DFT results

GaInO3 [P6_3/mmc]
functional: DFT-PBEsol
bulk elastic modulus: 186 GPa

AlInO3 [R3c], under biaxial strain of +2% in the (0001) plane, other dimensions fixed
functional: DFT-PBE
calculated E_gap: 2.04 eV

Heusler Ni2MnGe, [001] axis strained uniaxially by +1.5%
functional: PET-OMat-S (machine-learned potential)
mean atomic volume: 12.1 A^3/atom

In2SeS [P-6m2]
functional: PET-MAD-S 1.6+D3(BJ) (machine-learned potential)
wavenumber of the lowest-lying optical phonon at the Brillouin zone centre (negative if imaginary): 20.08 cm-1

MoWTe4 [P-6m2], biaxial ε∥ = +1.5%, (0001) plane
functional: GW (G0W0 from PBE)
calculated E_gap: 0.97 eV

GeSi3 [P2/m], [100] axis strained uniaxially by -1%
functional: GLLB-SC
electron effective mass: 0.27 mₑ

In2PdNi [C2/m]
functional: DFT-PBEsol
average nearest-neighbor distance at the 10-coordinate Pd site: 2.712 angstrom

NbSiC2 [P3m1], P3m1 order with 25% unlike pairs
functional: optB88-vdW
remark: doubtful: it includes the strain energy of another functional's geometry
relative energy E_rel (reference: P63mc ordering): -87.61 meV atom⁻¹

CoPtO2 [R-3m], biaxial ε∥ = -2.25%, (0001) plane
functional: revPBE
remark: doubtful
electronic DOS in a window of about ±0.2 eV centered on the Fermi energy: 0.206 states/eV per atom

Mo3W [Pmma]
functional: DFT-PBEsol
electronic DOS in a window of about ±0.2 eV centered on the Fermi energy: 0.577 states/eV per atom

RbTlPtI6 [F-43m]
functional: PET-OMat-S (machine-learned potential)
mean atomic volume: 41.1 A^3/atom

Zn3MgO4 [P3m1], biaxial ε∥ = -1.5%, (10-10) plane
functional: vdW-DF-C09
calculated E_gap: 1.16 eV
lab value: Mg0.25Zn0.75O (alloy, wurtzite, P63mc): band gap 3.8 eV (film, 300 K, optical absorption)

TiSiO4 [Cmmm], biaxial ε∥ = -1.5%, (001) plane
functional: DFT-PBEsol
length of lattice vector a: 6.145 angstrom
b: 6.200 angstrom
length of lattice vector c: 2.812 angstrom
crystallographic density Dx: 4.339 g/cm3
nearest-neighbor distance averaged over all atoms: 1.811 angstrom
min. O–1NN distance: 1.777 angstrom

Ga4InPAs4 [Cm]
functional: PBEsol+D3
heat of formation: -0.31 eV/atom

PbCuZr [P6_3/mmc], biaxial ε∥ = -1.2%, (0001) plane
functional: PET-OMAD-S (machine-learned potential)
strain energy: 3.399 meV atom⁻¹
mean biaxial stress (tension positive): -2.432 GPa

MgGeO2 [P4/nmm]
functional: DFT (LDA)
calculated lowest direct band-gap energy E_dir: 2.179 eV